Simulation summary

[LDA] Ba2ZrTiO6 (Fm-3m): V/N = 13 Å3/atom
[GGA-PBEsol] cubic BaPbO3: V/N = 16 Å3/atom; vs experiment: BaPbO3 (C2/m): volume 15.47 Å³/atom (diffraction)
[GGA-PBE] ZnY2Se4 (Fd-3m): V/N = 27 Å3/atom
[r²SCAN] ordered Sn0.5Ge2.5N4 (Pm): V/N = 13 Å3/atom